Crystal & Symmetry & Case & Theory & Remark & Result & observed \\
\hline
BaVCoP2 & I-4m2 & - & LDA & - & average DOS within approximately ±0.2 eV of the Fermi level 0.935 states/eV per atom; spin polarization near E$_{F}$ 22.12 %; maximum local spin moment 0.289 Bohr magnetons; magnetocrystalline anisotropy energy (MAE, easy axis positive) -0.001 meV/atom; MAE per unit volume (positive for easy-axis anisotropy) -0.010 MJ/m³; orbital moment of the most magnetic element 0.002 Bohr magnetons & - \\
Ta$_{2}$IrNi$_{8}$ & C2/m, no. 12 & +0.75% biaxial strain in the (001) plane & GGA-PBEsol & - & cell volume per atom 12.0 Å³ per atom & - \\
ZrAuF$_{6}$ & Fm$\bar{3}$m, no. 225 & - & LDA & doubtful: it includes the strain energy of another functional's geometry & heat of formation -2.67 eV per atom & - \\
Pb$_{2}$CdS$_{3}$ & Amm2, no. 38 & - & HSE & - & calculated band-gap energy 1.21 eV & - \\
BaNiCl$_{6}$ & R$\bar{3}$m, no. 166 & - & GGA-PBEsol & doubtful: two programs disagree under PBEsol & reflectance at 589 nm 20.48 %; k (589 nm) 1.138 & - \\
C$_{4}$H$_{12}$F$_{4}$O$_{2}$Se$_{2}$Sn$_{2}$ & P$\bar{1}$, no. 2 & +2.4% uniaxial strain along [100], other dimensions held & ωB97X & - & calculated E$_{g}$ (direct) 9.602 eV & - \\
La$_{2}$SSe$_{2}$ & C2/m, no. 12 & - & AM05 & - & heat of formation -1.98 eV per atom & - \\
Fe$_{2}$Ni$_{4}$SeS$_{3}$ & Cm, no. 8 & - & HSE & doubtful: the run may have ended in a false, metastable or unconverged electronic or spin state & average DOS within approximately ±0.2 eV of the Fermi level 0.198 states/eV per atom & - \\
Ta$_{3}$NbO$_{10}$ & Cm, no. 8 & - & HSE & - & unit-cell parameter a 7.666 Å; b-axis lattice constant 7.694 Å; unit-cell parameter c 6.789 Å; mass per unit volume 6.882 g/cm3; average nearest-neighbor distance 1.925 Å; conventional unit cell angle β 106.5 ° & - \\
Sc$_{2}$Al$_{3}$BN$_{6}$ & R3, no. 146 & +3% biaxial strain in the (0001) plane, other dimensions held & GGA-PBEsol & - & average nearest-neighbor distance 1.838 Å; minimum distance from B to its nearest neighbors 1.617 Å; longest B–neighbour distance in the first coordination sphere 1.792 Å & - \\
L11 PtCo & - & - & r²SCAN & - & cell volume per atom 13.4 Å³ per atom & PtCo (P4/mmm): volume = 13.34 Å³/atom (diffraction) \\
Fe6BSi2 & P-62m & - & AM05 & doubtful: it includes the strain energy of another functional's geometry & heat of formation -0.43 eV per atom & - \\
Hf2GeSiO8 & I-4 & - & r²SCAN & - & unit-cell parameter a 4.780 Å; unit-cell parameter c 10.45 Å; mass per unit volume 8.147 g/cm3; average nearest-neighbor distance 1.781 Å & - \\
Hf$_{3}$ZrSb$_{2}$As$_{2}$ & P$\bar{6}$m2, no. 187 & - & optPBE-vdW & - & average DOS within approximately ±0.4 eV of the Fermi level 0.294 states/eV per atom & - \\
In4BAs3Sb2 & Cm & - & MACE-MPA-0 (machine-learned potential) & - & heat of formation -0.01 eV per atom & - \\
La$_{5}$AgS$_{8}$ & I$\bar{4}$, no. 82 & +1.6% biaxial strain in the (100) plane & HSE & - & unit-cell parameter c 8.884 Å; mass per unit volume 5.242 g/cm3; average nearest-neighbor distance 2.851 Å; minimum distance from La to its nearest neighbors 2.860 Å; longest La–neighbour distance in the first coordination sphere 3.303 Å; ε$_{zz}$ (z normal to the (100) plane) -1.119 % & - \\